Computed values

crystal  symmetry  case  theory  remark  result  observed
tin sulfide Sn$_2$S  P6$_3$/mmc  -  r2SCAN+SOC  -  cell volume per atom 24.4 A^3/atom  -
Ti-Ta-Mn compound Ti$_3$TaMn$_4$  Fmmm  -  HSE06 hybrid DFT  -  density of states within about 0.4 eV of the Fermi energy 0.922 states/eV per atom  -
Ni-Cu compound NiCu$_9$  Cm  -  MEAM (force field)  without LO-TO splitting  highest-frequency Γ mode without LO–TO splitting 239 cm⁻¹  -
H$_{12}$O$_9$TeZn  R3  -  evGW0@r2SCAN  -  calculated smallest valence-to-conduction band gap at the same k-point 7.101 eV  -
SrLa2ZrO6  R-3  -  HSE12  -  calculated smallest valence-to-conduction band gap at the same k-point 6.217 eV  -
manganese rhodium cobalt silicide MnRhCoSi  F$\bar{4}$3m  -1% biaxial strain in the (001) plane  HSE06 hybrid DFT  -  total magnetic moment per atom 1.26 μB/atom  -
chromium palladium telluride Cr$_2$PdTe$_6$  P$\bar{3}$1m  +1% uniaxial strain along [11-20]  PBEsol+SOC  -  total magnetic moment per atom 0.57 μB/atom  -
calcium silver bismuth selenide Ca$_2$AgBiSe$_4$  P2/m  -  SCAN  -  cell volume per atom 25.6 A^3/atom  -
F$_2$GaMoO  P4/mmm  -  r2SCAN meta-GGA  -  cell volume per atom 14.1 A^3/atom  -
ZrTa2Fe3  P4/mmm  spins ferromagnetic  SCAN  -  total magnetic moment per atom 0.40 μB/atom  -
barium zirconium oxide Ba$_4$Zr$_3$O$_{10}$  I4/mmm  at 12 GPa  r2SCANh  -  calculated E$_g$ 4.70 eV  -
lead tin cadmium selenide PbSn$_4$CdSe$_6$  P2/m  -  LAK  doubtful: it includes the strain energy of another functional's geometry  formation energy from the elements -0.41 eV per atom  -
BaSrYSbO6  I-4  -  DFT (PBEsol)  -  formation energy from the elements -2.74 eV per atom  -
Cd$_3$S$_2$Se$_2$Zn  R$\bar{3}$m  -  MACE-MPA-0 (machine-learned potential)  -  formation energy from the elements -0.48 eV per atom  -
Ca2SnMg2Se5  I4mm  on the lattice of Pb2SnMg2Se5  HSE06 hybrid DFT  -  calculated E$_g$ 0.83 eV  -
ScI$_3$ (scandium iodide)  P6$_3$/m  started as P63/m  DSH  -  calculated smallest valence-to-conduction band gap at the same k-point 3.902 eV  -
yttrium oxide Y$_3$O  P6$_3$22  -  DFT (PBEsol)  -  calculated E$_g$ 0.00 eV  -
Ti-Ru compound Ti$_4$Ru  I4/m  -  DFT (PBEsol)  -  cell volume per atom 15.5 A^3/atom  -
V3B4  Immm  +1.5% uniaxial strain along [001]  r2SCAN meta-GGA  -  cell volume per atom 8.5 A^3/atom  unstrained V3B4 (Immm): volume 8.62 Å³/atom (295 K, diffraction)
potassium magnesium antimonide KMg$_4$Sb$_3$  R$\bar{3}$m  -  DFT (PBEsol)  -  reciprocal of the direction-averaged inverse hole effective mass 0.257 m₀  -
yttrium cobalt scandium sulfide Y$_3$CoScS$_7$  P6$_3$  -  SevenNet-0 (machine-learned potential)  -  Voigt–Reuss–Hill shear modulus 12.94 GPa; Young's modulus (Voigt–Reuss–Hill average) 36.13 GPa; second-order elastic constant C$_{11}$ 74.85 GPa; second-order elastic constant C$_{12}$ 51.86 GPa; second-order elastic constant C$_{13}$ 41.36 GPa; second-order elastic constant C$_{33}$ 102.6 GPa  -
magnesium cadmium zinc telluride Mg$_2$CdZnTe$_4$  Cm  -1% uniaxial strain along [001]  HLE17  -  reciprocal of the direction-averaged inverse hole effective mass 0.478 m₀  -
chalcopyrite BCuSe$_2$  -  -  DFT (PBEsol)  -  photon energy at which the absorption coefficient reaches 10 μm⁻¹ 2.437 eV; reflectance (589 nm) 35.08 %; 589 nm refractive index 3.905; imaginary refractive index (589 nm) 0.067; 193 nm refractive index 2.554; imaginary refractive index (193 nm) 2.103  -
vanadium ruthenium germanide V$_5$RuGe$_2$  P$\bar{4}$m2  -  HSE03  -  cell volume per atom 13.0 A^3/atom  -